[LDA] monoclinic In2Al2N3P (Pm), neutral missing P atom (next to 1 Al and 3 In), 32-atom cell, from the pure elements (remark: doubtful: it includes the strain energy of another functional's geometry): defect formation enthalpy ΔH_f = 0.4 eV
[PBEsol] MnPdTe4, (010)-oriented film, about 8 Å thick ({11-20} on the underlying hexagonal axes), with Cd for the outermost Mn: average nearest-neighbor distance = 2.639 Å, vertical height h between the lowest and highest atoms = 6.309 Å, substituent–host nearest-neighbor distance in the film = 2.762 Å
[HSE06] Ru5NiAl6 (P4/mmm): density of states within about 0.4 eV of the Fermi energy = 0.478 states/eV per atom
[TASK] 14H polytype of lead iodide, 2D sheet, 1 layer: calculated band gap = 4.0 eV; vs lab value: PbI2 (R-3m): band gap 2.8 eV (film, 2 layers, scanning tunnelling spectroscopy)
[r²SCAN] ScCuHfSe4 (Imma): unit-cell edge length a = 7.695 Å, b = 7.715 Å, unit-cell edge length c = 10.89 Å
[r²SCAN+rVV10] tetragonal ZrPt7Si2 (I4/mmm): calculated band gap = 0.0 eV
[HSE06] IrNiSi (F-43m), (110) surface, 15.4 Å film (remark: doubtful: it includes the strain energy of another functional's geometry): γ_surf = 2.2 J m⁻²
[r²SCAN+rVV10] Hf3GeO8 (P2/m), neutral Hf vacancy (site 2 of 2), 24-atom cell: calculated widest band gap in the vicinity of the Fermi level = 2.061 eV, calculated ε(lowest unoccupied) − ε(highest occupied) = 0.417 eV
[LDA] (0001)-oriented hexagonal RbMo3Se3 surface (P6_3/m), 8.9 Å film: CBM depth below vacuum = 4.4 eV
[r²SCAN] tetragonal MgLa3Ag4 (P4/mmm), neutral missing Ag atom (13-fold site), 32-atom cell, from the pure elements (remark: doubtful: the cell's symmetry or starting geometry may have kept it from a lower structure): defect formation enthalpy ΔH_f = 0.9 eV
[PBEsol] hexagonal Sr2RuGa3 (P6_3/mmc): frequency of the lowest Γ-point optical mode (negative values denote imaginary frequencies) = 70.30 cm^-1
[r²SCAN] rhombohedral CsPdF6 (R-3m), Ir substitutional on Pd, 1 in 8: density of states within about 0.4 eV of the Fermi energy = 0.648 states/eV per atom, spin polarisation of the electronic states near the Fermi level = -35.11 %, net magnetic moment of the simulation cell (spin only) = 3.193 Bohr magnetons, maximum spin magnetic moment on a single atom = 1.369 Bohr magnetons
[EAM (force field)] tetragonal WCoNi2 (I4/mmm): mean atomic volume = 12 Å³ per atom
[LDA] tetragonal CsMnF4 (P4/n), neutral missing Mn atom, 24-atom cell: net magnetic moment of the simulation cell (spin only) = 11 Bohr magnetons, maximum spin magnetic moment on a single atom = 3.770 Bohr magnetons
[r²SCAN] (100)-oriented monoclinic TiNb4 surface (C2/m), 20.2 Å film: γ_surf = 2.5 J m⁻²
[PBEsol] Rb3Bi, (110)-oriented film, about 10 Å thick, with K for the outermost Rb: density of states within about 0.2 eV of the Fermi energy = 0.650 states/eV per atom
[r²SCAN] tetragonal Ni3CuAl2 (P4/mmm): elastic modulus C33 = 203.5 GPa, elastic modulus C44 = 132.2 GPa, polycrystalline Poisson's ratio ν (Hill average) = 0.369
[r²SCAN+rVV10] MoO2Cl2, H substituting for O (site 2 of 2) in a sheet, 1 in 8: ionization potential = 6.5 eV
[PBEsol+DMFT] Ni7Al (Fm-3m), neutral Ni vacancy (next to 12 Ni), 32-atom cell: maximum long-time d-shell magnetic moment in the paramagnetic phase = 0.276 Bohr magnetons, largest instantaneous d-electron local moment = 1.054 Bohr magnetons
[LDA] monoclinic BiSb11Te12 (C2/m), far pair: calculated ε(lowest unoccupied) − ε(highest occupied) = 0.000 eV
[PBEsol] Co6Cu (C2/m): bulk modulus = 229 GPa
[PBEsol] Ta3Pt (Pm-3n): density of states within about 0.4 eV of the Fermi energy = 0.996 states/eV per atom
[r²SCAN] (100)-oriented tetragonal SrMg2InGe surface (I4mm), 6.8 Å film: γ_surf = 0.9 J m⁻²
[HISS] monoclinic Y3Mn2Ge7 (P2/m), neutral Y-on-Mn antisite, 24-atom cell: density of states within about 0.4 eV of the Fermi energy = 0.319 states/eV per atom, spin polarisation of the electronic states near the Fermi level = -4.57 %, net magnetic moment of the simulation cell (spin only) = 7.448 Bohr magnetons, maximum spin magnetic moment on a single atom = 3.600 Bohr magnetons
[HSE12s] (010)-oriented monoclinic SrFeO2Cl surface (C2/m), 7.8 Å film (remark: not the ground state; doubtful: it includes the strain energy of another functional's geometry): γ_surf = 0.6 J m⁻²
[HSE12] (11-20)-oriented trigonal HgSnS surface (P3m1), 7.9 Å film: calculated band gap = 1.7 eV
[vdW-DF3-opt1] Sr2In3 (C2/m), Hg substituting for In (9-fold site), 1 in 18: density of states within about 0.4 eV of the Fermi energy = 0.763 states/eV per atom
[WC] (101)-oriented tetragonal Rh2Co3 surface (I4/mmm), 10.3 Å film: magnetic moment = 1.1 μB per atom
[r²SCAN] CoPdNi2 (P4/mmm), (110) surface, 5.4 Å film: density of states within about 0.2 eV of the Fermi energy = 1.049 states/eV per atom, spin polarisation of the electronic states near the Fermi level = -74.88 %, maximum spin magnetic moment on a single atom = 2.163 Bohr magnetons
[PBEsol+D3(BJ)] SrTlO2Br (P21/m), (010) surface, 6.5 Å film (remark: doubtful: it includes the strain energy of another functional's geometry): γ_surf = 0.6 J m⁻²
[HSE06] triclinic Sn3Te2S2 (P-1), Sb substitutional on Te, 1 in 10 (remark: doubtful: it includes the strain energy of another functional's geometry): substitutional energy = 0.7 eV
[HSE06] tetragonal KNaS (P4/nmm): calculated widest band gap in the vicinity of the Fermi level = 3.538 eV, calculated ε(lowest unoccupied) − ε(highest occupied) = 3.538 eV